{"formula": "Ge2Si", "sg": "Pmn21", "xc": "PBE", "shear modulus (Hill average) [GPa]": 52.30, "Young's modulus (Hill average) [GPa]": 124.9, "Poisson's ratio (Hill average)": 0.194, "Vickers hardness (empirical estimate) [GPa]": 7.897, "longitudinal speed of sound in a polycrystal [km/s]": 5.715}
{"formula": "TaMoCo4Ni2", "sg": "#38", "case": "+1.6% (010) biaxial strain", "xc": "PET-OMat-S (machine-learned potential)", "energy relative to the unstrained cell [meV/atom]": 7.731, "mean in-plane stress, positive in tension [GPa]": 6.412}
{"formula": "Ag2PdP2O7", "sg": "C2/c", "case": "+1% biaxial strain in the (010) plane", "xc": "PBE", "volume [Å³/atom]": 14.5, "observed": "unstrained Ag2PdP2O7 (C2/c): volume = 13.71 Å³/atom (293 K, diffraction)"}
{"formula": "Na2LiAsO4", "sg": "#187", "xc": "PBE", "energy of formation [eV/atom]": -1.28}
{"formula": "tetragonal ZrO2", "case": "-0.5% uniaxial deformation along [001]", "xc": "PBEsol", "volume [Å³/atom]": 11.1, "observed": "unstrained ZrO2 (P42/nmc): volume = 11.16 Å³/atom (diffraction)"}
{"formula": "Ag2CdHgAs2S6", "sg": "#1", "xc": "r²SCAN+D3(BJ)", "hole mass (harmonic mean over directions) [m_e]": 1.074}
{"formula": "In5GaSbAs5", "sg": "#8", "xc": "MACE-MPA-0 (machine-learned potential)", "lowest optical phonon at the zone centre (negative if imaginary) [cm⁻¹]": 42.21}
{"formula": "Ir2GeSi", "sg": "#11", "xc": "MACE-MPA-0 (machine-learned potential)", "remark": "without LO-TO splitting", "top optical phonon [cm-1]": 400}
{"formula": "NaCl-type SrS", "case": "+3.6% (110) biaxial strain", "xc": "PBE", "volume [Å³/atom]": 29.3, "observed": "unstrained SrS (Fm-3m): volume = 27.26 Å³/atom (diffraction)"}
{"formula": "MgPbO2", "sg": "#99", "xc": "rev-vdW-DF2", "elastic constant C33 [GPa]": 13.14, "elastic constant C44 [GPa]": 1.93}
{"formula": "InNi3", "sg": "#139", "xc": "SevenNet-l3i5 (machine-learned potential)", "lowest optical phonon at the zone centre (negative if imaginary) [cm⁻¹]": 126.2}
{"formula": "D022 NbAl3", "sg": "I4/mmm", "case": "+3.6% uniaxial strain along [001]", "xc": "PBEsol", "lowest optical phonon at the zone centre (negative if imaginary) [cm⁻¹]": 158.5}